{"compound": "tetragonal Li₂InAlS₄", "space_group": "I4̄", "system": "neutral Li vacancy (V(Li)) (site 2 of 2), 32-atom supercell", "method": "DFT (PBEsol)", "mean outward shift of the defect site's first shell of neighbours [Å]": -0.051, "largest shift of a host atom [Å]": 0.055}
{"compound": "rhombohedral InGaS₂", "space_group": "R3m", "system": "freestanding sheet, 3 ML", "method": "PBE+D3(BJ)", "remark": "doubtful", "ionization potential [eV]": 5.34}
{"compound": "rhombohedral Bi", "space_group": "R-3m", "system": "(11-20) surface, 9.2 Å film", "method": "DFT-LDA", "work function [eV]": 4.37, "experimental value": "Bi (rhombohedral, R-3m): work function 4.34 eV"}
{"compound": "Pt5CdAs", "space_group": "P4/mmm", "system": "Si substituting for As, 1 in 4", "method": "WC", "remark": "doubtful", "density of states within about 0.4 eV of the Fermi level [states/eV per atom]": 0.478}
{"compound": "perovskite KMgF3", "space_group": "Pm-3m", "system": "Cu substituting for Mg, 1 in 8", "method": "DFT (PBEsol)", "net spin moment of the cell [μB]": 1, "largest spin moment on one atom [μB]": 0.754}
{"compound": "hexagonal BN", "space_group": "P6̄m2", "method": "rev-vdW-DF2", "volume [Å³ per atom]": 8.8, "experimental value": "BN (F-43m): volume 5.91 Å³/atom (diffraction)"}
{"compound": "2H-SnS₂", "system": "freestanding sheet, 3 ML", "method": "r2SCAN+D3(BJ)", "computed band gap [eV]": 1.93, "experimental value": "SnS2 (P-3m1): band gap 2.27 eV (monolayer)"}
{"compound": "monoclinic TiSn₃Se₈", "space_group": "P2/m", "system": "freestanding sheet, 2 ML", "method": "PBE+D3(BJ)", "electron affinity [eV]": 5.78}
{"compound": "hexagonal TiMoN₂", "space_group": "P6̄m2", "system": "substitutional Sb impurity at the Mo site (Sb(Mo)), 25% Sb-doped", "method": "vdW-DF-cx", "density of states within about 0.4 eV of the Fermi level [states/eV per atom]": 0.417}
{"compound": "(112̄0)-oriented rhombohedral InBP₂ surface", "space_group": "R3m", "system": "3.6 Å thick", "method": "DFT (PBEsol)", "ionization potential [eV]": 5.40}
{"compound": "(010)-oriented orthorhombic RuRhCoAl₃ surface", "space_group": "Amm2", "system": "4.1 Å thick", "method": "DFT (PBEsol)", "density of states within about 0.2 eV of the Fermi level [states/eV per atom]": 1.106}
{"compound": "C15 ZrV2", "space_group": "Fd-3m", "system": "neutral H interstitial, 24-atom cell, V-rich", "method": "rSCAN", "remark": "doubtful: it includes the strain energy of another functional's geometry", "defect formation energy [eV]": -0.95}
{"compound": "orthorhombic InAl₂As₃", "space_group": "C222", "method": "DFT (PBEsol)", "lattice constant a [Å]": 5.814, "lattice constant b [Å]": 17.39, "lattice constant c [Å]": 5.813}
{"compound": "GeSSe", "system": "neutral Se vacancy (V(Se)) in a sheet, 36-atom simulation cell, biaxially strained in-plane by -1%", "method": "DFT (PBEsol)", "remark": "doubtful", "net spin moment of the cell [μB]": 0.435, "largest spin moment on one atom [μB]": 0.012}
{"compound": "Ga2Al3Sb4As", "space_group": "R3m", "system": "(11-20) surface, 6.5 Å film", "method": "DFT (PBE)", "computed smallest direct gap [eV]": 0.292}
{"compound": "hexagonal TiNbFe₄", "space_group": "P6₃mc", "method": "DFT-LDA", "volume [Å³ per atom]": 11.7}